Simulation summary

| crystal | space group | system | experimental value | method | remark | result |
|---|---|---|---|---|---|---|
| GeAl2 | P-3m1, No. 164 | - | - | DFT-PBEsol | - | formation energy per atom 0.1 eV per atom |
| Ba2ZrTiO6 | P4/mmm, No. 123 | biaxial ε_∥ = +1.5%, (001) plane | unstrained Ba2ZrTiO6 (alloy, Pm-3m): band gap 3.3 eV (diffuse reflectance) | DFT-PBEsol | - | theoretical band-gap energy 1.7 eV |
| HfTi2 | C2/m, No. 12 | -2.4% axial strain in the [001] direction | - | DFT (LDA) | - | density of states N(E) averaged over approximately E_F ± 0.2 eV 1.178 states/eV per atom |
| Bi2Te2Se | R-3m, No. 166 | biaxial ε_∥ = -1.5%, (0001) plane | - | SevenNet-0+D3(BJ) (machine-learned potential) | - | lowest q = 0 optical phonon frequency ν_opt (minus sign if imaginary) 33.00 cm⁻¹ |
| CdZnHg2Te4 | P-42m | +1% uniaxial strain along [001] | - | DFT-PBEsol | - | lattice parameter a 6.381 Å; c-axis length 6.465 Å; mass per unit volume 6.871 g/cm^3; mean distance to the closest neighbouring atom 2.716 Å; shortest Cd–neighbor distance in the first coordination shell 2.810 Å; longest center-to-vertex distance in the Cd coordination polyhedron 2.810 Å |
| FeGaO2I2 | - | 2D form | - | DFT-PBEsol | doubtful | ionization potential (IP) 5.3 eV |
| Cs2Pb2Cl3I3 | Pmm2, No. 25 | P = 0.5 GPa | - | PBE+rVV10L | - | theoretical band-gap energy 1.8 eV |
| Al2Pb | Fm-3m, No. 225 | - | - | DFT-PBE | - | formation energy per atom 0.5 eV per atom |
| Cs2Sn2Cl3Br3 | Cm, No. 8 | - | - | MACE-MPA-0 (machine-learned potential) | - | atomic volume 39 A^3/atom |
| CdSnS3 | R3m, No. 160 | +1.5% axial strain in the [1-100] direction | - | DFT (LDA) | - | density of states N(E) averaged over approximately E_F ± 0.2 eV 0.235 states/eV per atom; energy difference ΔE with respect to the unstrained lattice 0.881 meV/atom; σ (uniaxial, tension positive) 1.075 GPa |
| In6TeSe2S3 | Cm, No. 8 | -3.6% [100] uniaxial strain, lateral dimensions fixed | - | DFT (LDA) | doubtful: it includes the strain energy of another functional's geometry | energy difference ΔE with respect to the unstrained lattice -2.084 meV/atom |
| V3PdZn8 | P4/mmm, No. 123 | - | - | MACE-MPA-0 (machine-learned potential) | not the ground state | Hill shear modulus 55.87 GPa; Young's modulus (Voigt–Reuss–Hill average) 145.4 GPa; second-order elastic constant C11 163.3 GPa; second-order elastic constant C12 104.5 GPa; second-order elastic constant C13 100.7 GPa; second-order elastic constant C33 161.8 GPa |
| HfZr2NbO8 | P-4m2 | -3% biaxial strain in the (110) plane | - | DFT-PBEsol | - | lattice parameter a 3.539 Å; c-axis length 9.914 Å; mass per unit volume 7.790 g/cm^3; mean distance to the closest neighbouring atom 2.063 Å; shortest Zr–neighbor distance in the first coordination shell 2.072 Å; longest center-to-vertex distance in the Zr coordination polyhedron 2.074 Å |
| Ti3GeS4O | P-6m2 | - | - | LAK | - | density of states N(E) averaged over approximately E_F ± 0.2 eV 0.599 states/eV per atom |
| SrCaVO4 | I4mm, No. 107 | -2.4% axial strain in the [001] direction | - | revPBE | - | density of states N(E) averaged over approximately E_F ± 0.2 eV 0.357 states/eV per atom; spin polarization around the Fermi energy 84.96 %; maximum atom-resolved spin moment 0.741 μ_B |
| EuCdSTe | R3m, No. 160 | - | - | PET-OMat-S (machine-learned potential) | without LO-TO splitting | ω_max(Γ) 179 cm⁻¹ |